Nb-W-Mo compound NbW2Mo8 in C2/m, No. 12 | SevenNet-0 (machine-learned potential) | mean atomic volume: 16.2 Å³ per atom
LaTaO4 in I41/a | vdW-DF2 | mean atomic volume: 15.3 Å³ per atom [experiment: LaTaO4 (Cmc21): volume 13.63 Å³/atom (diffraction)]
Y-Ru-Pt compound Y4RuPt3 in P4/mmm, No. 123 | PET-OMat-S (machine-learned potential) | mean atomic volume: 21.0 Å³ per atom
RaSb2O6 in P-31m | r2SCAN+D4 | mean atomic volume: 16.3 Å³ per atom
Fe-Pt-Co-Pd compound Fe8Pt6CoPd in P-1, No. 2 | GGA-PBEsol | mean atomic volume: 13.1 Å³ per atom
CuIrS2 (copper iridium sulfide) in P21/m, No. 11 | GGA-PBEsol | mean atomic volume: 17.9 Å³ per atom
Rb3K2CuAs2 (rubidium potassium copper arsenide) in R-3m, No. 166 | GAM | mean atomic volume: 36.2 Å³ per atom
Cs3Rb2AuBiSb in R3m, No. 160 | PET-OMAD-S (machine-learned potential) | mean atomic volume: 42.2 Å³ per atom
Zr3TiN (zirconium titanium nitride) in C2/m, No. 12 | r²SCAN | mean atomic volume: 18.3 Å³ per atom
Pb3SSe2 in C2/m | PET-MAD-S 1.6 (machine-learned potential) | mean atomic volume: 28.6 Å³ per atom
Ge4Se3Te in P21/m | DFT-LDA (remark: doubtful: it relaxed to a cell whose proportions differ from the given one's by over 8%) | mean atomic volume: 22.4 Å³ per atom
MgGa2SnAs4 (magnesium gallium tin arsenide) in I-42m, No. 121 | B1WC | mean atomic volume: 24.6 Å³ per atom